DFT results

formula & symmetry & functional & result & experimental value \\
\hline
aluminum telluride & I4$_{1}$md, No. 109 & PBEsol & crystal density 4.189 g/cm3; nearest-neighbor distance averaged over all atoms 2.606 angstrom; lattice parameter a 7.670 angstrom; c lattice constant 11.77 angstrom; average distance from the Al site to its 4 nearest neighbors 2.641 angstrom & Al2Te3 (defect wurtzite): density 4.5 g/cm³ \\
BiSeI & P21/m & PET-MAD-S 1.6+D3(BJ) (machine-learned potential) & mean atomic volume 35 Å^3/atom & BiSeI (Pnma): volume 32.34 Å³/atom (293 K, diffraction) \\
Ba$_{4}$Sn$_{2}$Bi$_{5}$ & P2/m, No. 10 & PET-OMat-S (machine-learned potential) & lowest optical-branch frequency at the BZ center (negative for an imaginary mode) 18.96 cm⁻¹ & - \\
2H-WSSe & - & r²SCAN+rVV10 & bulk modulus 46 GPa & - \\